DFT results

As measured, unstrained SnSe (Fm-3m) has a volume of 27.27 Å³/atom (diffraction). Calculations on β-SnSe (ε$_{biax}$ = -1.5% in the (001) plane) with r2SCAN+rVV10 yield an average volume per atom of 25.9 Å³/atom.

Calculations on CaBi2GeO6 (R3) (on the lattice of CaBi2NbO6) with PBEsol yield a strong-absorption onset (α = 10 μm⁻¹) of 2.900 eV, a R(589 nm) of 22.34 %, a refractive index n (λ = 589 nm) of 2.793, a 589 nm extinction coefficient of 0.000, a refractive index n (λ = 193 nm) of 1.554 and a 193 nm extinction coefficient of 1.613.

Calculations on YPb$_3$ (Pm$\bar{3}$m) with r2SCAN yield a frequency of the lowest Γ-point optical mode (negative values denote imaginary frequencies) of 64.06 cm⁻¹.

With BEEF-vdW, we obtain for Sc4TiMnPt6 (P-3m1) a theoretical energy band gap of 0.00 eV.